Simulation summary

We ran PBEsol on V2NbTe6 (C2/m) and found that its average bond length from V to its 6 closest atoms is 2.671 angstrom.
When a (001)-oriented surface of MnP-type nickel monosilicide (8.3 Å thick film) is calculated with PBEsol, the surface energy σ is 2.15 J m-2.
We ran HSE06 on a neutral Ti-on-Hf antisite in Hf2ZrTiO8 (I-42m) (24-atom cell) and found that its calculated widest gap in the density of states around EF is 4.805 eV and its calculated energy of the lowest unoccupied state relative to the highest occupied state is 4.805 eV.
When a (11-20)-oriented surface of GeSiCSn (R3m) (5.7 Å thick film) is calculated with SevenNet-l3i5 (machine-learned potential), the surface energy σ is 0.93 J m-2.
We ran PET-MAD-S 1.6+D3(BJ) (machine-learned potential) on a (11-20)-oriented surface of Ga2Al3As5 (R3m) (4.1 Å thick film) and found that its surface energy σ is 0.77 J m-2.
When substitutional S on the Se site in 2H-tungsten diselenide (substituted fraction x = 1/16) is calculated with PBE+D3(BJ), the substitution energy E_sub is -0.59 eV.
We ran r2SCAN+rVV10 on a neutral Pd antisite on the Pb site in Pb2Pd3As (R-3m) (24-atom cell, μi = μi(pure element)) and found that its formation energy is 0.07 eV.
When a (11-20)-oriented surface of In2AsSb (P3m1) (6.7 Å thick film) is calculated with LDA, the IP is 5.12 eV.
When Hg3B2O6 (R-3c) is calculated with PBE+D3(BJ), the lattice constant a is 9.029 angstrom, the lattice constant c is 13.26 angstrom, the density is 7.655 g cm⁻³, the average nearest-neighbor distance ⟨dNN⟩ is 1.568 angstrom and the mean interlayer spacing ⟨d⟩ is 2.210 angstrom. Experiment gives it a = 8.894, c = 13.052 Å (293 K, diffraction).
When a (100)-oriented surface of t-hafnia (7.1 Å thick film) is calculated with r2SCAN, the IP is 6.13 eV.
When MgSn3O4 (Cm) is calculated with HSE06@PBE, the calculated smallest direct gap is 2.017 eV.
We ran MACE-MPA-0 (machine-learned potential) on substitutional Si on the Al site (next to 10 Al and 2 Ni) in nickel trialuminide (Cmmm) (substituted fraction x = 1/24) and found that its substitution energy E_sub is 0.18 eV.
When a (001)-oriented surface of sodium perrhenate (I4_1/a) (11.5 Å thick film) is calculated with r2SCAN+rVV10, the IP is 8.41 eV.
We ran PET-OMat-S+D3(BJ) (machine-learned potential) on HfSn2S6 (C2/m) and found that its lowest Γ-point phonon frequency excluding acoustic modes (imaginary reported as negative) is 43.98 cm-1.
We ran PBE+D3(BJ) on Y substituting for Sr in SrH4O3 (Pmc21) (1 in 4) and found that its substitution energy E_sub is 1.24 eV.
When the (001) surface of Nb5Se2S2 (C2/m) (6.9 Å film) is calculated with PBEsol, the DOS within ~0.2 eV of EF is 0.689 states/eV per atom.